First-principles data

Calculations on CSe2 (P4_2/mnm) with HSE12s (remark: doubtful) yield a conduction-band effective mass of 1.10 m_e.
With r2SCAN, we obtain for CuMoO4-III (P-1) (-1% biaxial strain in the (001) plane) a maximum distance from Cu to its first-shell neighbors of 1.992 Å and a perpendicular strain ε⊥ along the (001) normal of 1.018 %.
In the lab, unstrained SnSe (orthorhombic (GeS-type, Pnma)) shows a band gap of 0.99 eV (single crystal, 20 K, x-polarised optical absorption). With HSE06, we obtain for orthorhombic SnSe (Pnma) (applied [100]–[010] shear of +3.6%) a calculated band gap of 1.1 eV.
With r2SCAN+rVV10, we obtain for LuPo (P6_3/mmc) (remark: doubtful) an average Fermi velocity of 4.364 10⁵ m/s.
Calculations on SrPbZn2O2S2 (P3m1) (+2.4% [11-20] uniaxial strain) with rev-vdW-DF2 yield a cell volume per atom of 20 Å3/atom.
With PBEsol, we obtain for Hf5Cr (Cmmm) a density of states within about 0.2 eV of the Fermi energy of 1.182 states/eV per atom.
Calculations on Sn2NiF6 (P-3) (FM) with rVV10 yield a second-order elastic constant C33 of 61.74 GPa, a second-order elastic constant C44 of 21.62 GPa, a largest local spin magnetic moment μ_spin of 1.675 Bohr magnetons, a Poisson's ratio (Hill) of 0.278, a longitudinal sound velocity vl (polycrystalline) of 3.643 km/s and a polycrystalline transverse sound velocity of 2.019 km/s.
With HSE03, we obtain for Ni2Cu4Al (R3m) (-1.6% (0001) biaxial strain) a magnetization M of 0.2 μ_B/atom.
With PBEsol+D3, we obtain for a two-dimensional (2D) nanosheet of Sn3S4Se2 (under an in-plane biaxial strain of +0.75%) a hole eff. mass (directional harmonic avg.) of 0.411 m_e.
With TPSS, we obtain for TiMoRu2 (P4/mmm) (-1.6% (100) biaxial strain) (remark: doubtful: the average over energy may be far from the value at the Fermi level itself, and can even change the other way) a density of states within about 0.2 eV of the Fermi energy of 0.742 states/eV per atom.
Calculations on MnFePt2Ni4 (Pmm2) (-1.6% (001) biaxial strain) with r2SCAN yield a magnetization M of 1.3 μ_B/atom.
Calculations on C6H8As8S8 (C2/m) (under 3 GPa pressure) with TASK (remark: doubtful: the cells may differ in a second way, such as a distortion that only some of them made, so their differences needn't come from the stated change) yield a density of states within about 0.4 eV of the Fermi energy of 0.263 states/eV per atom.
Measurements on unstrained InTe (Fm-3m) find a volume of 29.22 Å³/atom (diffraction). With r2SCAN+D3(BJ), we obtain for rock salt InTe (-1% [110] uniaxial strain) a cell volume per atom of 29 Å3/atom.
Calculations on Fe3Al4 (I4/mmm) with AM05 yield a density of states within about 0.2 eV of the Fermi energy of 0.467 states/eV per atom, a spin polarization around the Fermi energy of 26.31 % and a largest local spin magnetic moment μ_spin of 1.977 Bohr magnetons.
Calculations on Y4C3 (I-43d) (under 1.5 GPa pressure) with evGW@r2SCAN yield a calculated min. direct gap of 0.870 eV.
Calculations on ZnHgS2 (P2_1/m) (in the unit cell of CdHgS2) with r2SCAN+rVV10 yield a hole eff. mass (directional harmonic avg.) of 0.372 m_e.
Calculations on PbBiAsS5 (P-1) with LDA (remark: doubtful: it includes the strain energy of another functional's geometry) yield a ΔHf of -0.3 eV/atom.
Calculations on LaAu3As2 (C2/m) with PET-OMAD-S (machine-learned potential) yield a wavenumber of the lowest-lying optical phonon at the Brillouin zone centre (negative if imaginary) of 29.26 1/cm.
With SOGGA, we obtain for Ag2AuAl (P4/mmm) a wavenumber of the lowest-lying optical phonon at the Brillouin zone centre (negative if imaginary) of 81.49 1/cm.
Calculations on Cu4Si (I4/m) (-1% [110] uniaxial strain) with r2SCAN yield a cell volume per atom of 12 Å3/atom.
Calculations on WMo4Si3 (I4/mcm) (applied [100]–[001] shear of +1.5%) with r2SCAN yield a mean NN distance of 2.510 Å, a minimum first-shell coordination distance d_min of Si of 2.468 Å and a maximum distance from Si to its first-shell neighbors of 2.841 Å.
With PBEsol, we obtain for UPtGe (P-62m) a density of states within about 0.2 eV of the Fermi energy of 1.938 states/eV per atom, a spin polarization around the Fermi energy of 67.16 % and a largest local spin magnetic moment μ_spin of 1.957 Bohr magnetons.
Calculations on Hf4ZrTiS2Se10 (P1) (+1% (001) biaxial strain) with HSE06+D3(BJ) yield a calculated band gap of 1.0 eV.
With PBEsol, we obtain for L12 TiCo3 (Pm-3m) (remark: doubtful) a magnetization M of 0.6 μ_B/atom.
Calculations on Cr2TaMoC4 (Pmm2) (-1.5% [010] uniaxial strain) with PBEsol yield a cell volume per atom of 9 Å3/atom.
When ZnSe (F-43m) is measured, the band gap is 2.6 eV (0 K). Calculations on ZnSe (P6_3mc) (initially P63mc, polymorph 1) with r2SCAN yield a calculated min. direct gap of 1.878 eV.
With TM, we obtain for MnFe3Ni12 (P4/mmm) a magnetization M of 1.2 μ_B/atom.
Calculations on KAgGaBO4 (I-4) with SevenNet-l3i5 (machine-learned potential) yield a ΔHf of -1.6 eV/atom.
Calculations on Mg3NbIr4 (Cmmm) with PET-OMat-S (machine-learned potential) yield a cell volume per atom of 15 Å3/atom.
With r2SCAN, we obtain for Mg2ZnGe2O7 (P-42_1m) (remark: doubtful) a hole eff. mass (directional harmonic avg.) of 2.743 m_e.
Calculations on Fe3Pt4In (Pmmm) with r2SCAN yield a cell volume per atom of 15 Å3/atom.
With v2-sregTM, we obtain for Hf2TlC (P63/mmc) (+1.5% uniaxial strain along [0001]) a density of states within about 0.2 eV of the Fermi energy of 0.240 states/eV per atom.